zirconium orthogermanate (ZrGeO4) (Cmmm, orthorhombic); PBEsol (remark: without LO-TO splitting); maximum zone-center phonon frequency (no LO-TO splitting) 781 cm-1; vs measured: ZrGeO4 (I41/a): highest zone-centre phonon = 802 cm⁻¹ (powder, Raman spectroscopy)
La4AgVO8 (Cmmm, orthorhombic); r2SCAN; largest atomic spin magnetic moment 1.740 μB
HfPtSi (Pnma), +0.5% biaxial strain in the (001) plane; PET-OMat-S+D3(BJ) (machine-learned potential) (remark: without LO-TO splitting); maximum zone-center phonon frequency (no LO-TO splitting) 394 cm-1
MgInGa (I-4m2, tetragonal); PBEsol; mass per unit volume 4.867 g/cc; average nearest-neighbor distance 2.853 Å; a 4.771 Å; lattice constant c 6.260 Å; average In-site bond length (6 nearest neighbors) 2.946 Å
In2PAs (P3m1, trigonal), biaxially strained by +2% in the (0001) plane; HSEsol; calculated band gap 0.5 eV
ZrMoN2 (R-3m, rhombohedral); LDA; electronic DOS in a window of about ±0.2 eV centered on the Fermi energy 0.557 states/eV per atom; mean Fermi velocity ⟨vF⟩ 4.736 10⁵ m/s
ScBN2 (P3m1, trigonal); LDA (remark: doubtful: it includes the strain energy of another functional's geometry); heat of formation -0.9 eV atom⁻¹
SbP4TaO10 (Pc); PBE; a 7.876 Å; length of lattice vector b 10.07 Å; lattice constant c 6.767 Å; mass per unit volume 3.955 g/cc; average nearest-neighbor distance 1.675 Å; lattice parameter β (conventional cell) 113.5 degrees